Computed values

PBE predicts that AgPt (No. 123) has a mean atomic volume of 17 A^3/atom.
r2SCAN predicts that TaWMoAl (No. 216) has a mean atomic volume of 16 A^3/atom.
PBEsol gives ordered Cd0.5Zn0.5S0.5Se0.5 (No. 160) a mean atomic volume of 23 A^3/atom.
CHGNet 0.3.0 (machine-learned potential) gives AuGa2 (Fm-3m) (+2.4% uniaxial strain along [001]) a mean atomic volume of 20 A^3/atom. Experimentally, unstrained AuGa2 (Fm-3m) has a volume of 18.57 Å³/atom (diffraction).
r2SCAN gives L12 ScPt3 (Pm-3m) (+4.5% uniaxial strain along [001]) a mean atomic volume of 16 A^3/atom. In the lab, unstrained ScPt3 (Pm-3m) shows a volume of 15.45 Å³/atom (diffraction).
PET-OMAD-S (machine-learned potential) gives HfTi (P4/mmm) a mean atomic volume of 19 A^3/atom.
PBE+SOC gives Ta3Ag (No. 221) a mean atomic volume of 18 A^3/atom.
PET-MAD-S 1.6 (machine-learned potential) gives BeSO4 (I-4) (-1.2% biaxial strain in the (001) plane) a mean atomic volume of 11 A^3/atom. When unstrained BeSO4 (I-4) is measured, the volume is 11.59 Å³/atom (diffraction).
GFN1-xTB (tight binding) gives anti-rutile Ti2N (+2.4% uniaxial strain along [110]) a mean atomic volume of 12 A^3/atom. As measured, unstrained Ti2N (P42/mnm) has a volume of 12.37 Å³/atom (diffraction).
PBEsol predicts that NaLiSe (No. 216) has a mean atomic volume of 22 A^3/atom.
WC predicts that YMg (No. 166) has a mean atomic volume of 27 A^3/atom. As measured, YMg (Pm-3m) has a volume of 27.37 Å³/atom (diffraction).
WC gives beta-Sn (No. 141) (+1.6% biaxial strain in the (001) plane) a mean atomic volume of 28 A^3/atom. Measurements on unstrained Sn (I41/amd) find a volume of 27.05 Å³/atom (diffraction).
PET-OMat-S (machine-learned potential) gives GaBAs2 (R3m) a mean atomic volume of 19 A^3/atom.
RPBE gives α-CaF2 (at 10 GPa) a mean atomic volume of 13 A^3/atom. Experimentally, CaF2 (Fm-3m) at ambient pressure has a volume of 13.59 Å³/atom (diffraction).
PBEsol gives BaAlSiH (No. 156) (-2.4% uniaxial strain along [0001]) a mean atomic volume of 20 A^3/atom.
PET-MAD-S 1.6 (machine-learned potential) gives B2 ScAg a mean atomic volume of 20 A^3/atom. In experiments on ScAg (Pm-3m), the volume is 19.86 Å³/atom (diffraction).